Simulation summary

DFT-PBEsol gives ordered In₀.₇₅Al₀.₂₅N (space group P4̄3m) (on the lattice of Ga3AlN4) (remark: without LO-TO splitting) a highest-frequency Γ mode without LO–TO splitting of 886 cm-1. PBE+D2 predicts that CuPt-ordered GaP₀.₅As₀.₅ has a computed energy band gap of 0.7 eV. Experimentally, GaP0.5As0.5 (alloy, F-43m) has a band gap of 2.0 eV (300 K). PBE+U gives Ni₃Sr₂F₁₀ (space group C2/m) a largest local magnetic moment (spin contribution) of 1.830 μ_B. DFT-PBEsol gives AuRbSe (space group Cmcm) (+4.5% biaxial strain in the (001) plane, other dimensions held) an average nearest-neighbor distance ⟨d_NN⟩ of 2.787 Å, a shortest bond length from Rb to its first coordination sphere of 3.512 Å and a first-shell Rb bond distance (max.) of 4.268 Å. SevenNet-0 (machine-learned potential) predicts that AuTlS₂ (space group P6₃/mmc) has a formation energy from the elements of 0.0 eV atom⁻¹. rigid-ion Morse (force field) predicts that TiSi₂O₆ (space group C222) (-2.4% biaxial strain in the (100) plane) has a volume per atom of 15 Å^3/atom. PET-OMat-S (machine-learned potential) gives TiRhAl2 (space group Pmc21) a lowest optical-branch frequency at the BZ center (negative for an imaginary mode) of 57.24 cm-1. DFT (LDA) predicts that MoReS₂Se₂ (space group R3m) has a density of states within about 0.2 eV of the Fermi energy of 0.508 states/eV per atom. DFT-PBEsol predicts that ordered CdSe₀.₇₅S₀.₂₅ (space group Pm3̄m) has a volume per atom of 22 Å^3/atom. HSE06@PBE gives a sheet of PbSn3O4 (+1.2% uniaxial strain along a shortest lattice vector) a computed smallest direct gap of 3.564 eV. HSE06@PBE gives ZnCd₂S₃ (space group I4̄m2) (+1% uniaxial strain along [100]) a computed smallest direct gap of 2.237 eV. DFT-PBEsol predicts that AlGa₂BN₄ (space group Pm) has a volume per atom of 10 Å^3/atom.